First-principles data

| Compound | Symmetry | System | Theory | Remark | Result | experimental value |
|---|---|---|---|---|---|---|
| strontiofluorite (strontium difluoride) | - | +2% biaxial strain in the (110) plane | PBEsol | - | strain energy 4.105 meV/atom; avg. in-plane stress (+ = tension) 2.348 GPa | - |
| GaAlInN3 | P3m1, No. 156 | - | PBEsol | - | elastic tensor component C13 91.63 GPa; elastic tensor component C33 485.8 GPa; elastic tensor component C44 119.7 GPa; Poisson's ratio (Voigt–Reuss–Hill average) 0.248; isotropic aggregate V_P 7.546 km/s; S-wave velocity of the polycrystalline material 4.366 km/s | - |
| Pb2HfTiO6 | P4mm, No. 99 | - | PW91 | doubtful | conduction-band effective mass 0.99 m₀ | - |
| Fe2SeTe | P4mm | -2.4% biaxial strain in the (001) plane | LDA | - | net spin moment 0.87 μ_B/atom | - |
| BaHfO2F2 | R3m, No. 160 | - | SevenNet-l3i5 (machine-learned potential) | - | mean atomic volume 14.9 A^3/atom | - |
| AgSe | C2/c | - | LDA | - | mean atomic volume 20.1 A^3/atom | - |
| In3Al2BN6 | Cm, No. 8 | - | PET-OMAD-S (machine-learned potential) | without LO-TO splitting | highest optical phonon frequency at Γ 830 cm-1 | - |
| lutetium orthotantalate (LuTaO4) | Imm2, No. 44 | - | PBEsol | - | mean atomic volume 12.8 A^3/atom | LuTaO4 (P2/c): volume = 11.92 Å³/atom (diffraction) |